compound, space group, case, experiment, method, remark, result
Gd2CuO4, I4/mmm, at 8 GPa, Gd2CuO4 (I4/mmm) at ambient pressure: volume = 12.85 Å³/atom (diffraction), PET-OMat-S (machine-learned potential), -, average volume per atom 12.4 Å^3/atom
Hf2 Li1 N3, #164, -, -, RPA@r²SCAN, doubtful: it includes the strain energy of another functional's geometry, formation enthalpy -1.62 eV per atom
Ag1 Au2 Sn4, #166, -, -, DFT-LDA, doubtful: it includes the strain energy of another functional's geometry, formation enthalpy -0.06 eV per atom
Co1 Ir1 Si4, #123, -, -, PET-OMat-S (machine-learned potential), without LO-TO splitting, top zone-centre optical mode 375 cm⁻¹
C2 Fe1 Sc1, #38, under biaxial strain of +1.6% in the (001) plane, -, DFT (PBEsol), -, lattice constant a 3.241 Å; length of lattice vector b 4.531 Å; cell parameter along the c axis 5.704 Å; calculated density 4.949 g cm⁻³; average nearest-neighbor distance ⟨d_NN⟩ 1.778 Å; min. Sc–1NN distance 2.431 Å
orthorhombic MnCoSi, #62, under biaxial strain of +1% in the (001) plane, unstrained MnCoSi (Pnma): volume = 12.34 Å³/atom (diffraction), PET-OMat-S (machine-learned potential), -, average volume per atom 12.1 Å^3/atom
C10H8N2, #14, 3 GPa, -, BEEF-vdW, -, computed E_g (direct) 3.099 eV
AgCuIn2Se4, I-42m, -, -, MS2, doubtful: it includes the strain energy of another functional's geometry, formation enthalpy -0.37 eV per atom
Hf1 S6 Sn2, -, "atomically thin sheet, isotropic in-plane strain of +2.4%", -, HSE06@PBE, -, electron affinity χ 5.44 eV
Au7 Ge1, #225, -, -, DFT (PBEsol), -, incompressibility 155 GPa
Mg1 O1 Sc2, #166, -, -, r2SCAN meta-GGA, -, formation enthalpy -1.60 eV per atom
C8H10O4, #4, -, -, PBE0, -, computed band gap 7.47 eV